A15 Mo3Pt: theory against experiment

Lattice constant a
- calculated, GGA-PBE: 5.009 Å
- calculated, DFT-LDA: 4.937 Å
- calculated, GGA-PBEsol: 4.957 Å
- calculated, r2SCAN meta-GGA: 4.989 Å
- measured: 4.987 Å

Volume
- calculated, PET-MAD-S 1.6 (machine-learned potential): 15.5 Å³/atom
- calculated, mBEEF: 15.12 Å³/atom
- calculated, PET-OMat-S (machine-learned potential): 15.66 Å³/atom
- calculated, GGA-PBE: 15.71 Å³/atom
- calculated, optPBE-vdW: 15.86 Å³/atom
- calculated, SevenNet-l3i5 (machine-learned potential): 15.82 Å³/atom
- calculated, r2SCAN-L: 15.7 Å³/atom
- calculated, DFT-LDA: 14.98 Å³/atom
- calculated, GAM: 15.65 Å³/atom
- calculated, GGA-PBEsol: 15.22 Å³/atom
- calculated, EAM (force field): 16.04 Å³/atom
- calculated, MS0: 15.3 Å³/atom
- calculated, r2SCAN meta-GGA: 15.48 Å³/atom
- calculated, HSE06 hybrid DFT: 15.24 Å³/atom
- measured: 15.50 Å³/atom (diffraction)

Band gap
- calculated, optPBE-vdW: 0.00 eV
- calculated, LAK: 0.00 eV
- calculated, GGA-PBE: 0.00 eV
- calculated, HSE12s: 0.00 eV
- calculated, r2SCAN-L: 0.00 eV
- calculated, DFT-LDA: 0.00 eV
- calculated, revTPSS: 0.00 eV
- calculated, r2SCAN meta-GGA: 0.00 eV
- calculated, SG4: 0.00 eV
- calculated, mBEEF: 0.00 eV
- calculated, HSE06 hybrid DFT: 0.00 eV
- calculated, TPSS: 0.00 eV
- calculated, GGA-PBEsol: 0.00 eV
- calculated, r2SCAN+rVV10: 0.00 eV
- measured: 0 eV (A15, a metal, no gap)

Superconducting temperature
- calculated, PBEsol + spin-orbit coupling, by Allen and Dynes formula: 9.8 K
- calculated, PBEsol + spin-orbit coupling, by McMillan's formula: 9.2 K
- calculated, PBEsol + spin-orbit coupling: 9 K
- calculated, anisotropic Eliashberg theory in PBEsol: 9.2 K
- calculated, isotropic Eliashberg theory in PBEsol: 7.7 K
- measured: 4.56 K (A15)
- measured: 8.8 K (A15)
- measured: 4.6 K (A15, composition may be off stoichiometry)